Crystal  Space group  Case  Functional  Remark  Result  experiment
NaCl-type zinc selenide  -  -  PBE+D3(BJ)  -  density of states within about 0.2 eV of the Fermi level 0.275 states/eV per atom; mean Fermi velocity 4.989 10⁵ m/s; shear modulus (Hill average) 39.39 GPa; Young's modulus (Hill average) 101.6 GPa; energy relative to the wurtzite structure 228.8 meV/atom; Poisson's ratio (Hill average) 0.289  ZnSe (F-43m): shear modulus 29.1 GPa; ZnSe (cubic, F-43m): Young's modulus 67.2 GPa; ZnSe (sphalerite, F-43m): Poisson's ratio 0.28 (CVD material)
indium(I) iodide (InI)  -  2D form, biaxially strained in plane by +0.8%  DFT (PBE)  -  ionization potential 4.69 eV  -
cubic lanthanum dihydride  -  -  DFT (PBE)  -  density of states within about 0.2 eV of the Fermi level 0.328 states/eV per atom; mean Fermi velocity 4.956 10⁵ m/s; shear modulus (Hill average) 33.61 GPa; Young's modulus (Hill average) 85.47 GPa; elastic constant C11 89.33 GPa; elastic constant C12 48.88 GPa  -
tungsten (W)  -  -  GFN1-xTB (tight binding)  -  volume 17.1 Å³ per atom  volume 15.85 Å³/atom (diffraction)
Ge2 Pb1 Te3  P-3m1, no. 164  (0001)-plane biaxial strain: +0.5%  DFT (PBEsol)  -  energy relative to the unstrained cell 0.350 meV/atom; mean in-plane stress, positive in tension 0.408 GPa  -
Sr3HfRuO7  I4mm  -0.8% biaxial strain in the (001) plane  MACE-MPA-0 (machine-learned potential)  -  energy relative to the unstrained cell 1.408 meV/atom; mean in-plane stress, positive in tension -2.006 GPa  -
Ag1 Bi1 K2  Cmcm, no. 63  under uniaxial strain of +0.75% in the [100] direction  DFT (PBE)  -  lattice constant a 10.87 Å; lattice constant b 8.468 Å; lattice constant c 6.467 Å; density 4.409 g/cm³; mean distance to the nearest neighbour 3.252 Å; shortest distance from Bi to its first shell of neighbours 2.820 Å  -
Al2 In1 N4 Sc1  P3m1, no. 156  -  DFT (PBE)  -  mean electron effective mass 0.27 electron masses  -
Ta1 Ti1 W2  Pmmm, no. 47  -  rSCAN  -  calculated band gap 0.00 eV  -
TlNa2AgO2  I4mm  -  r2SCAN+D4  -  formation energy -0.93 eV per atom  -
C6 Mo3 Ta2 Zr1  P2/m, no. 10  -  PET-MAD-S 1.6 (machine-learned potential)  -  shear modulus (Hill average) 92.17 GPa; Young's modulus (Hill average) 248.1 GPa  -
Ba1 Mn1 Sb2  I4/mmm, no. 139  at 8 GPa  DFT (PBEsol)  -  volume 25.0 Å³ per atom  Ba1 Mn1 Sb2 (I4/mmm) at ambient pressure: volume 31.22 Å³/atom (diffraction)
Mg1 S2 Se2 Zn3  Pm, no. 6  +2.4% [001]/[100] shear strain  DFT (PBE)  -  calculated band gap 1.60 eV  -
strontium titanate (SrTiO3)  Amm2, no. 38  under uniaxial strain of +0.8% in the [100] direction  rigid-ion Morse (force field)  -  volume 12.1 Å³ per atom  unstrained SrTiO3 (Pm-3m): volume 11.91 Å³/atom (diffraction)
EuScAl8  C2/m  -1.5% uniaxial strain along [010]  DFT-LDA  -  longest distance from Eu to its first shell of neighbours 3.624 Å; mean transverse strain 0.602 %  -
ZrCrN2  P-6m2  -  DFT (PBEsol)  not the ground state  volume 12.3 Å³ per atom  -
Ga1 In1 S3  C2/m, no. 12  (001)-plane biaxial strain: -0.5%  DFT (r2SCAN)  -  energy relative to the unstrained cell 0.566 meV/atom; mean in-plane stress, positive in tension -0.729 GPa  -
Ti2CSn MAX phase  -  -  rSCAN  -  density of states within about 0.2 eV of the Fermi level 0.422 states/eV per atom  -
Nb1 O6 Pb1 Sn1 Zr1  Imm2, no. 44  under uniaxial strain of -1.5% in the [100] direction  optB88-vdW  -  density of states within about 0.2 eV of the Fermi level 0.238 states/eV per atom  -
In3 S1 Se1 Te1  Cm, no. 8  -  PBE+D3(BJ)  -  formation energy -0.43 eV per atom  -
Ge1 Pd4 Si1  P-6m2, no. 187  -  DFT (PBE)  -  density of states within about 0.2 eV of the Fermi level 0.488 states/eV per atom  -
Cu2 Hf1 Zr1  Pmma, no. 51  at 16 GPa  MACE-MPA-0 (machine-learned potential)  -  volume 15.6 Å³ per atom  -
Cd2 Hg1 Te3  P3m1, no. 156  -  DFT (PBEsol)  -  shear modulus (Hill average) 13.58 GPa; Young's modulus (Hill average) 36.74 GPa; elastic constant C11 63.60 GPa; elastic constant C12 32.78 GPa; elastic constant C13 28.46 GPa; elastic constant C33 67.06 GPa  -
silica (SiO2)  C2/c, no. 15  (010)-plane biaxial strain: -1.6%  DFT (PBE)  -  volume 14.9 Å³ per atom  unstrained SiO2 (C2/c): volume 17.22 Å³/atom (diffraction)
Pb1 Se3 Sn2  P-3m1, no. 164  under uniaxial strain of -3% in the [0001] direction  SevenNet-l3i5 (machine-learned potential)  -  volume 28.4 Å³ per atom  -
Ga1 In3 N4  P3m1, no. 156  under uniaxial strain of +0.8% in the [0001] direction  PET-OMat-S (machine-learned potential)  -  volume 15.1 Å³ per atom  -
Ni2In-type Mn2Sn  -  -  DFT (PBE)  -  lattice constant a 4.495 Å; density 7.928 g/cm³; shortest distance from Mn to its first shell of neighbours 2.595 Å  a = 4.379, c = 5.486 Å (Ni2In type)
Bi2 Co3 In2 Pd3  Pmm2, no. 25  -  DFT (PBEsol)  -  density of states within about 0.2 eV of the Fermi level 0.766 states/eV per atom; spin polarisation near the Fermi level -27.62 %; largest spin moment on one atom 1.334 μB  -
Ag4 Br1 N1  P-43m, no. 215  -  hybrid DFT (HSE06)  -  calculated band gap 1.22 eV  -
Mo1 O6 Se1  P4/mmm, no. 123  at 2.5 GPa  PET-OMAD-S (machine-learned potential)  -  volume 12.6 Å³ per atom  -
As3 Ga2 In1  Imm2, no. 44  under uniaxial strain of +3% in the [001] direction  GFN1-xTB (tight binding)  -  lowest optical phonon at the zone centre (negative if imaginary) 37.34 cm⁻¹  -
aluminum antimonide (AlSb)  -  under uniaxial strain of +3% in the [001] direction  DFT (PBE)  -  mean electronic relative permittivity 11.91  unstrained AlSb (cubic, F-43m): electronic permittivity 10.2